Q: What does r2SCAN+D4 give for Sb3AsTe6 (space group Cm)?
A: The theoretical density is 6.26 g/cc and the energy relative to competing phases is 12 meV/atom.

Q: What does r2SCAN meta-GGA give for the Zr4NiZn(332) surface (space group I422) (ISPIN = 1)?
A: The γ_surf is 1.75 J/m^2.

Task: estimate the HSE06 with spin-orbit coupling where it matters, at 300 K result for Ga2SbP (space group I-42d).
Answer: hole density-of-states effective mass (HSE06) 0.35 m0

Task: estimate the the study of adsorption in HSE06+D4 (starting from r2SCAN's structures) result for the CaCu2Ga2(112) surface (space group I4/mmm).
Answer: S adsorption energy (HSE06+D4) -1.80 eV

Task: estimate the r2SCAN+U result for cobalt dititanate (space group Cmc21).
Answer: calculated smallest direct gap 2.29 eV

Task: estimate the r2SCAN meta-GGA result for MgAl2GeN4 (space group I-42m).
Answer: STH level depth 0.94 eV and STH binding energy 0.301 eV

Task: estimate the r2SCAN meta-GGA result for the TiNi2B4(112) surface (space group Immm) (remark: on (112), with the saddle 0.10 eV below the gas).
Answer: dissociative adsorption barrier of gas-phase H2O (r2SCAN) 0.00 eV

Task: estimate the HSEsol result for Ag16Ga8Al8TeSe31 (space group P1).
Answer: total magnetic moment per atom 0.00 Bohr magnetons per atom

Task: estimate the r2SCAN meta-GGA result for SrRhPb (space group C2/m).
Answer: theoretical density 8.17 g/cc, energy relative to competing phases -16 meV/atom, energy of cohesion 3.88 eV/atom and DOS(E_F) 0.45 per eV per atom

Q: What does r2SCAN meta-GGA give for BaLa2O2 (space group P-3m1)?
A: The mean atomic volume is 24.1 Å³ per atom.

Task: estimate the r2SCAN+rVV10 result for ordered Hg0.75Zn0.25Se (space group I-42m).
Answer: theoretical density 7.51 g/cc, energy relative to competing phases 24 meV/atom and energy of cohesion 2.21 eV/atom

Q: What does r2SCAN meta-GGA give for Rb2SiAs2 (space group Ibam)?
A: The B_0 is 21 GPa.

Q: What does r2SCAN meta-GGA give for the indium tellurate(01-11) surface (space group P321) (remark: may be polar)?
A: The γ_surf is 1.27 J/m^2.

Task: estimate the r2SCAN meta-GGA result for the HfCu4Al8(100) surface (space group I4/mmm).
Answer: r2SCAN E_ads(N2, molecular) -0.56 eV

Task: estimate the r2SCAN meta-GGA result for Ba2GdO4 (space group I4/mmm).
Answer: B_0 89 GPa

Q: What does r2SCAN+rVV10 give for La2SbTe3 (space group P4/nmm)?
A: The theoretical density is 6.88 g/cc, the energy relative to competing phases is 7 meV/atom, the energy of cohesion is 4.69 eV/atom and the DOS(E_F) is 0.16 per eV per atom.

Q: What does r2SCAN meta-GGA give for Ca6PbO8 (space group Fm-3m)?
A: The total magnetic moment per atom is 0.00 Bohr magnetons per atom.

Task: estimate the r2SCAN+U result for TiW7Si16O48 (space group C2).
Answer: B_0 97 GPa

Task: estimate the HSE06 hybrid DFT result for SrBi2Te4 (space group R-3m).
Answer: calculated E_g 1.29 eV

Task: estimate the an estimate of Ce³⁺'s light (r2SCAN+U ΔSCF and a learned potential's force constants, scaled to measurement) result for Cs2NaLaH6 (space group Fm-3m).
Answer: estimated E_em (Ce³⁺, 5d→4f) 1.99 eV

Q: What does r2SCAN meta-GGA give for the VNi(101) surface (space group P4/mmm) (ISPIN = 1)?
A: The work function φ is 4.91 eV.

Task: estimate the r2SCAN+rVV10 result for Nb2MoO8 (space group P1).
Answer: calculated E_g 2.30 eV

Task: estimate the r2SCANh result for silver bismuth telluride (space group R-3m).
Answer: mean atomic volume 29.6 Å³ per atom
In experiments on AgBiTe2 (P-3m1), the volume is 29.89 Å³/atom (diffraction).

Task: estimate the r2SCAN+rVV10 result for a v_O^{0} center in lead-tin yellow type I (Pb2SnO4) (space group P42/mbc).
Answer: M_tot(with vacancy) − M_tot(pristine) 0.00 μB

Task: estimate the r2SCAN meta-GGA result for Fe4CoAl2 (space group R-3m).
Answer: lowest formation energy of an A_B + B_A antisite defect pair -0.03 eV

Task: estimate the r2SCAN meta-GGA result for AgBi8Ga16S31 (space group P1) (remark: the magnetic order is undecided).
Answer: total magnetic moment per atom 0.02 Bohr magnetons per atom

Q: What does r2SCAN+rVV10 give for Ba3ZnGe2 (space group Pnma)?
A: The mean atomic volume is 33.4 Å³ per atom.

Task: estimate the r2SCAN meta-GGA result for the (100) surface of ZrCo7Pd24 (space group Pm-3m).
Answer: γ_surf 1.72 J/m^2

Task: estimate the r2SCAN meta-GGA result for an isolated Sn solute atom in TiNb5C6 (space group C2/m).
Answer: solution energy of Sn 4.21 eV, Sn solution enthalpy at saturation 4.21 eV and volume change per Sn solute atom 3.8 Å^3

Task: estimate the r2SCAN meta-GGA result for the Tb2MgGe2(301) surface (space group P4/mbm).
Answer: work function φ 3.59 eV

Q: What does r2SCAN meta-GGA give for the Pr2Co14Al3(10-11) surface (space group R-3m)?
A: The work function φ is 3.58 eV.

Task: estimate the the study of a defect (r2SCAN, against HSE06's band edges) result for a Zn_i center in Mg2GaSbN4 (space group Pmn21).
Answer: defect formation energy for a midgap Fermi level, minimized over the allowed atomic chemical potentials 2.48 eV and interstitial formation energy at mid-gap (elemental reference) 2.19 eV